Formula & Symmetry & Theory & Remark & Result & experiment \\
\hline
GaAlSe3 & R-3 & DFT-LDA & - & bulk modulus 80 GPa & - \\
anatase hafnium dioxide & - & GGA-PBEsol & doubtful & shear modulus (Hill average) 46.45 GPa; Young's modulus (Hill average) 128.9 GPa; Poisson's ratio (Hill average) 0.387; longitudinal speed of sound in a polycrystal 5.493 km/s; transverse speed of sound in a polycrystal 2.356 km/s; elastic Debye temperature 329.5 K & HfO2 (P21/c): shear modulus 109.2 GPa (powder, sonic resonance at room temperature), Debye temperature 484 K (polycrystal, from elastic constants, from sonic-resonance elastic moduli); HfO2 (monoclinic, P21/c): Young's modulus 246 GPa (ceramic, 298 K); HfO2 (phase not stated): Poisson's ratio 0.2 \\